DFT results

Calculations on BaHfN2 in P4/nmm with r2SCANh yield a theoretical band gap of 2.33 eV. As measured, it has a band gap of 2.17 eV (polycrystal, optical absorption edge).
With r²SCAN, we obtain for BaMg2Zn2 in I4/mmm, no. 139 a theoretical band gap of 0.00 eV.
Calculations on LaMgAl in P-62m, no. 189 with r²SCAN yield a theoretical band gap of 0.00 eV.
With HSE, we obtain for CaPt in Cmcm, no. 63 a theoretical band gap of 0.00 eV.
Calculations on Si16Sb8As30Te9 in P-3, no. 147 with HSE yield a theoretical band gap of 0.59 eV.
Calculations on NaYCl4 in I4_1/a, no. 88 with r2SCANh yield a theoretical band gap of 5.69 eV.
With r²SCAN, we obtain for LiRhZr2S6 in R-3, no. 148 a theoretical band gap of 1.59 eV.
Calculations on MoF3 in Fd-3m, no. 227 with r2SCAN+U yield a theoretical band gap of 4.17 eV.
With r²SCAN, we obtain for TmCd3 in Cmcm (remark: 4f levels left out) a theoretical band gap of 0.00 eV.
Calculations on Zn5(ClO4)(NO3)9 in P1 with r2SCAN+rVV10 yield a theoretical band gap of 2.99 eV.
Calculations on Li2BaGeSe4 in I-42m with DD-RSH-CAM with spin-orbit coupling yield a theoretical band gap of 2.89 eV. As measured, it has a band gap of 2.4 eV (powder).
With HSE, we obtain for CrOCl in Pmmn, no. 59 a theoretical band gap of 3.31 eV. As measured, it has a band gap of 2.8 eV.
Calculations on Ba2TiO3(TeO3) in R3m, no. 160 with r2SCANh yield a theoretical band gap of 3.44 eV.
Calculations on LaPtP in P-6m2 with r²SCAN yield a theoretical band gap of 0.00 eV.
With HSE, we obtain for CuAuI4 in C2/c, no. 15 a theoretical band gap of 0.77 eV.
With GGA-PBE, we obtain for BaAg2Cd2 in I4/mmm a theoretical band gap of 0.00 eV.